Computed values

Gd-Fe-Ni compound Gd2Fe3Ni7 (space group C2/m)
functional: DFT-r2SCAN
density: 8.85 g/cm³
energy above competing phases: 15 meV/atom
cohesive energy: 4.78 eV/atom
states at Fermi level: 0.58 per eV per atom

wurtzite ZnO (space group P63mc)
functional: r2SCAN, at 300 K with vibrations
volume at 300 K with vibrations by r2SCAN: 11.91 Å³ per atom
experiment: volume 11.90 Å³/atom (293 K, diffraction)